Compound  Symmetry  Case  Theory  Remark  Result  observed
CuPt-ordered AlGaAs2  R3m  P = 0.5 GPa  DFT (PBE)  -  change in volume -0.762 %  -
ZnHgS2  P3m1  -  GW (G0W0 from PBE)  -  calculated band gap 1.09 eV  -
InBNP  P-6m2  -  rVV10  doubtful  hole mass (harmonic mean over directions) 0.224 m_e  -
orthorhombic Cu3Ba2YO7  -  +0.5% biaxial strain parallel to (001)  PET-MAD-S 1.6 (machine-learned potential)  -  volume 13.3 Å³/atom  unstrained Cu3Ba2YO7 (Pmmm): volume 13.33 Å³/atom (diffraction)
Mo6BaS8 Chevrel phase  -  +1.6% biaxial strain parallel to (0001)  DFT (PBEsol)  doubtful  density of states within about 0.4 eV of the Fermi level 0.489 states/eV per atom  -
Ta5V3N8  Fmm2  -  MACE-MPA-0 (machine-learned potential)  -  volume 10.2 Å³/atom  -
Nb5TaN6  Cm  -  DFT (PBE)  -  volume 10.7 Å³/atom  -
RbCs5Br6  P2/m  -  WC  doubtful  hole mass (harmonic mean over directions) 1.196 m_e  -
ZrMoS4  Cmmm  P = 2 GPa  DFT (PBEsol)  -  density of states within about 0.2 eV of the Fermi level 0.713 states/eV per atom  -
Ni9PtFe2  P4/mmm  -  EAM (force field)  -  volume 11.2 Å³/atom  -
Ti2SiGe  P2/m  +1.5% biaxial strain parallel to (001)  PET-OMAD-S (machine-learned potential)  without LO-TO splitting  highest zone-center phonon 345 cm-1  -
monoclinic triiron tetraselenide  -  moments aligned ferromagnetically  DFT (PBE)  -  volume 16.4 Å³/atom  Fe3Se4 (C2/m): volume 17.70 Å³/atom (diffraction)